First-principles data

revPBE gives L12 Pt3In (space group Pm-3m) (+0.8% biaxial strain in the (111) plane) a N(E_F) of 0.801 states/eV per atom and a Fermi-surface average of v_F of 3.886 10⁵ m/s. DFT (LDA) gives TiTa intermetallic (space group No. 65) (+1% equibiaxial strain in (010), other strain components zero) a N(E_F) of 1.896 states/eV per atom and a Fermi-surface average of v_F of 3.384 10⁵ m/s. DFT-PBE predicts that face-centered cubic Au has a N(E_F) of 0.293 states/eV per atom, a Fermi-surface average of v_F of 13.28 10⁵ m/s, a modulus of rigidity (Hill average) of 19.10 GPa, a Young's modulus (Voigt–Reuss–Hill average) of 54.83 GPa, a C44 of 27.45 GPa and a polycrystalline shear wave velocity of 1.023 km/s. Measurements on Au (Fm-3m) find a shear modulus of 27 GPa (polycrystal, pure, annealed), a Young's modulus of 77 GPa (293 K), a C44 of 42 GPa (fcc, 298 K) and a transverse speed of sound of 1.2 km/s (approximate). DFT-PBEsol predicts that Ni₂GeSi (space group No. 26) (ε_biax = +3% in the (001) plane) has a N(E_F) of 0.326 states/eV per atom, an energy relative to the unstrained structure of 17.14 meV/atom and an average in-plane stress (tensile positive) of 6.706 GPa. DFT-PBE gives the bismuth ruthenium iron oxide Bi₂RuFeO₆ (space group No. 146) a N(E_F) of 0.485 states/eV per atom, a DOS spin polarization near E_F of 70.64 % and a highest spin magnetic moment among all atomic sites of 3.421 μ_B. DFT-PBEsol predicts that Pd₃Zn₃Al₂ intermetallic (space group No. 25) has a N(E_F) of 0.296 states/eV per atom. RPBE gives fcc Sn a N(E_F) of 0.557 states/eV per atom and a Fermi-surface average of v_F of 14.50 10⁵ m/s. DFT-PBEsol predicts that LaCoO3 (space group Imma) (spins ferromagnetic) has a N(E_F) of 0.832 states/eV per atom, a DOS spin polarization near E_F of -75.09 % and a highest spin magnetic moment among all atomic sites of 1.271 μ_B. DFT-PBEsol predicts that AuBi₄ intermetallic (space group No. 125) (fixed PtBi₄ cell) has a N(E_F) of 0.601 states/eV per atom. DFT-PBE gives Fe4Ni (space group C2/m) (-1.5% biaxial strain in the (100) plane) a N(E_F) of 0.819 states/eV per atom, a DOS spin polarization near E_F of -21.30 %, a highest spin magnetic moment among all atomic sites of 2.422 μ_B, an energy relative to the unstrained structure of 3.939 meV/atom and an average in-plane stress (tensile positive) of -4.084 GPa. DFT (LDA) predicts that ZrCs₂F₄Br₂ (space group No. 123) (under uniaxial strain of +2% in the [001] direction) (remark: doubtful) has a N(E_F) of 0.411 states/eV per atom. PBE+D3(BJ) predicts that AuCs₂SbCl₆ (space group No. 123) (remark: doubtful) has a N(E_F) of 0.185 states/eV per atom. DFT-r2SCAN predicts that WSbI (space group P-6m2) has a N(E_F) of 0.861 states/eV per atom. DFT-r2SCAN gives WC-type VN (pressurized to 9 GPa) a N(E_F) of 0.084 states/eV per atom. DFT-r2SCAN predicts that monoclinic Co₃Se₄ has a N(E_F) of 0.473 states/eV per atom, a DOS spin polarization near E_F of -8.19 % and a highest spin magnetic moment among all atomic sites of 1.231 μ_B. DFT-PBEsol gives Mo₂IrCu intermetallic (space group No. 25) (pressurized to 8 GPa) a N(E_F) of 0.662 states/eV per atom and a Fermi-surface average of v_F of 4.136 10⁵ m/s. DFT (LDA) gives the copper zinc aluminum arsenide CuZnAlAs₂ (space group No. 47) (remark: doubtful) a N(E_F) of 0.460 states/eV per atom. r2SCAN+SOC predicts that the tantalum zinc boride TaZnB₄ (space group No. 47) (fixed TaAlB₄ cell) has a N(E_F) of 0.166 states/eV per atom. DFT-r2SCAN predicts that fluorite-type CoSi₂ has a N(E_F) of 0.322 states/eV per atom, a Fermi-surface average of v_F of 7.878 10⁵ m/s, a modulus of rigidity (Hill average) of 78.27 GPa, a Young's modulus (Voigt–Reuss–Hill average) of 207.3 GPa, a C11 of 267.8 GPa and a C12 of 161.6 GPa. In the lab, CoSi2 (Fm-3m) shows a Young's modulus of 160 GPa, a C11 of 225 GPa (single crystal, 298 K, ultrasonic) and a C12 of 138 GPa (single crystal, 298 K, ultrasonic). DFT-PBEsol gives NiPt intermetallic (space group No. 187) (fixed NiAg cell) a N(E_F) of 1.930 states/eV per atom, a DOS spin polarization near E_F of -77.98 % and a highest spin magnetic moment among all atomic sites of 0.810 μ_B. In the lab, unstrained Ni0.5Pt0.5 (alloy, Fm-3m) shows an ordered moment of 0.28 μB (for Ni, magnetic diffuse neutron scattering). r2SCAN+rVV10 predicts that PdAuSb (space group P4/nmm) has a N(E_F) of 0.458 states/eV per atom. optB88-vdW predicts that YAl2Si2 (space group P-3m1) has a N(E_F) of 0.322 states/eV per atom. DFT-PBE predicts that tetragonal BaNi2As2 (space group I4/mmm) (-1% uniaxial strain along [001]) has a N(E_F) of 0.755 states/eV per atom, an energy relative to the unstrained structure of 0.224 meV/atom and a uniaxial stress (tension positive) of -0.376 GPa. PW91 predicts that the lanthanum scandium titanium oxide La₂ScTiO₆ (space group No. 87) has a N(E_F) of 0.523 states/eV per atom.